* Pt (platinum): SCAN volume 15 Å³ per atom [measured: volume = 15.08 Å³/atom (diffraction)]
* Bi4Sb2Te9, two-dimensional structure: DFT (PBEsol) formation energy from the elements -0.2 eV atom⁻¹
* h-MgO in P63/mmc, (11-20) surface, 5.2 Å film: DFT (PBEsol) average nearest-neighbor distance 1.981 Å, slab thickness between the outermost nuclei 3.495 Å, minimum nearest-neighbour distance 1.972 Å
* W2GeSi3 (010) surface in #38, 9.2 Å thin film: rSCAN (remark: doubtful: it includes the strain energy of another functional's geometry) surface energy σ 2.2 J/m²
* AlN (aluminum nitride), neutral V_Al defect, 36-atom supercell, N-rich conditions: DFT (PBEsol) E_form 6.6 eV
* ScInGaN3 in #156: DFT (PBEsol) formation energy from the elements -0.7 eV atom⁻¹
* InAl2As3 (11-20) surface in #156, 4.2 Å thin film: PET-OMAD-S (machine-learned potential) surface energy σ 0.6 J/m²
* YBiTe3 in #160: PBE+D3(BJ) a 4.323 Å, c 30.73 Å, D_calc 6.817 g/cm³, average nearest-neighbor distance 3.036 Å, mean layer spacing 10.24 Å [measured: YBiTe3 (Bi2Te2S type, R-3m): density = 6.7 g/cm³ (X-ray density)]
* Ge3Si in P-4m2, neutral Si vacancy, 32-atom cell, Ge-rich: DFT (PBEsol) E_form 2.7 eV
* TaNbN in #129: DFT (PBE) DOS near EF (about ±0.4 eV) 0.580 states/eV per atom
* BaZrFe4P4 in C2/m, (010) surface, 3.8 Å film: DFT (PBEsol) (remark: doubtful: it includes the strain energy of another functional's geometry) surface energy σ 1.8 J/m²
* Nb4Co4Sn3Pb in #215: DFT (PBEsol) Hill-averaged shear modulus GH 79.76 GPa, polycrystalline Young's modulus (Hill) 206.8 GPa, highest Γ-point phonon frequency of the simulation cell 289.0 cm^-1, energy of mixing ΔE_mix (reference states: NbCoSn and NbCoPb, both in space group F-43m) 0.871 meV atom⁻¹, VRH Poisson's ratio 0.297, polycrystalline longitudinal sound velocity 5.416 km s⁻¹
* Re3Se4Cl in #2, two-dimensional structure, 1L: PBE+D3(BJ) average nearest-neighbor distance 2.482 Å, vertical height h between the lowest and highest atoms 7.970 Å, a 6.571 Å, lattice constant b 6.599 Å
* Pb4SSe2Te in #47: DFT (LDA) (remark: doubtful) Hill-averaged shear modulus GH 33.20 GPa, polycrystalline Young's modulus (Hill) 83.64 GPa, VRH Poisson's ratio 0.260, polycrystalline longitudinal sound velocity 3.445 km s⁻¹, transverse elastic wave velocity in the polycrystal 1.963 km s⁻¹, elastic Debye temperature θD 214.9 K
* rutile ruthenium dioxide (001) surface, 4.6 Å thin film: DFT (PBE) DOS near EF (about ±0.2 eV) 0.663 states/eV per atom
* calcite (calcium carbonate), neutral V_O defect, 40 atoms/cell: HSE06@PBE calculated largest gap near EF 4.886 eV, calculated electronic gap between occupied and empty levels 4.886 eV
* VWCo2Si2 in #26, Ni_Co defect (12-fold site), 12.5% Ni substitution: DFT (LDA) DOS near EF (about ±0.4 eV) 0.712 states/eV per atom
* TiNiSi2 (100) surface in #59, 9.6 Å thin film: DFT (PBEsol) DOS near EF (about ±0.2 eV) 0.581 states/eV per atom
* ramsdellite manganese dioxide (100) surface in #62, 13.6 Å thin film: DFT (LDA) (remark: not the ground state) calculated band gap Eg 0.0 eV [measured: bulk MnO2 (P42/mnm): band gap = 0.26 eV (powder)]
* GaAl4P5 in #8, neutral P_Al defect (site 2 of 4), 30-atom supercell, elemental reference states: DFT (PBE) E_form 3.1 eV
* MgZnO2 (11-20) surface in #156, 9.9 Å thin film: DFT (PBE) average nearest-neighbor distance 1.948 Å, slab thickness between the outermost nuclei 8.321 Å, minimum nearest-neighbour distance 1.885 Å
* Al2CS in R-3m, (11-20) surface, 4.8 Å film: DFT (PBEsol) DOS near EF (about ±0.2 eV) 0.260 states/eV per atom
* Al5P2As3 in #160, neutral Al_P defect (site 2 of 2), 70 atoms/cell: DFT (PBEsol) total magnetization of the cell 2 μB, maximum local spin moment 0.152 μB
* CoCuSbAs (11-20) surface in #156, 3.8 Å thin film: DFT (PBEsol) calculated band gap Eg 0.0 eV